[MS0] BeCd2SeTe2 (No. 119): calculated Eg = 1.37 eV
[HSE06] Ta4CN (C2/m), (010) surface, 9.3 Å film: calculated Eg = 0.00 eV
[DSH] KRb5Br6 (Cm): calculated Eg = 7.51 eV
[HSE06] ScNi2B2C, (100) film, about 8 Å thick (on the ordered crystal's own axes), with Cu for the outermost Ni: calculated Eg = 0.00 eV
[rev-vdW-DF2] Ge4SSe3 (No. 36): calculated Eg = 0.74 eV [expt.: GeS0.25Se0.75 (alloy, Pnma): band gap 1.27 eV (nanostructure, diffuse reflectance)]
[rVV10] Hf2VS3Se3 (No. 8): calculated Eg = 0.00 eV
[HSE12] Sc8AgGa2 (C2/m): calculated Eg = 0.00 eV
[HISS] MgV4S8(0 0 1) surface (No. 216), film thickness 4.9 Å (remark: doubtful: the cells may be in different spin or electronic states, so their differences needn't come from the stated change): calculated Eg = 1.75 eV